Simulation summary

Crystal & Space group & Case & Theory & Remark & Theoretical smallest valence-to-conduction band gap at the same k-point [eV] & experimental value \\
\hline
KRbCd$_2$O$_3$ & R-3m & at 1 GPa & HSE06 & - & 0.573 & - \\
CaFeSi$_2$O$_6$ & C2/c & no spin & HSE06 & - & 4.486 & - \\
cubic lead(II) titanate & - & started as Pm-3m & HSE06 & - & 2.737 & - \\
stannic sulfide & Fd-3m & - & PBE+D3 & - & 1.259 & SnS2 (P-3m1): smallest direct gap 2.88 eV (optical measurement) \\
WMoS4 & - & sheet, +1.5% uniaxial strain in its plane, at right angles to a shortest lattice vector & revPBE+SOC & - & 1.460 & - \\
GaBN$_2$ & P3m1 & - & GW (G0W0@PBE) & - & 4.779 & - \\
LaPbAlTiO6 & F-43m & +2% uniaxial strain along [001] & HSEsol & - & 4.197 & - \\
AsB$_3$O$_6$ & C2 & - & GW (G0W0@PBE) & - & 7.363 & - \\
W2MoO9 & Cmmm & +2% biaxial strain in the (010) plane & vdW-DF-cx & doubtful: the gap is so narrow that the bands may be crossed or inverted & 0.840 & - \\
GeTiO$_4$ & Cmmm & on the lattice of GeSiO4 & GW (G0W0@PBEsol) & - & 3.345 & - \\
KLaZr2O6 & Fm-3m & - & HSE06@PBE & - & 4.672 & - \\
h-boron nitride & - & -4.5% biaxial strain in the (0001) plane & GGA-PBEsol & - & 3.843 & BN (hexagonal (layered), P63/mmc): smallest direct gap 6.42 eV (film, 300 K, photocurrent excitation spectroscopy) \\
PbSi4C5 & R3m & -1.2% biaxial strain in the (0001) plane & GFN1-xTB (tight binding) & - & 2.278 & - \\
GeSiO4 & I-4 & -0.75% biaxial strain in the (110) plane & revPBE & - & 4.656 & - \\
TiRuO$_3$ & R3c & -3% biaxial strain in the (0001) plane, other dimensions held & GGA-PBEsol & - & 0.247 & - \\
Pb2SnTiO6 & Fm-3m & -2.25% biaxial strain in the (001) plane, other dimensions held & r2SCAN0 & - & 5.320 & - \\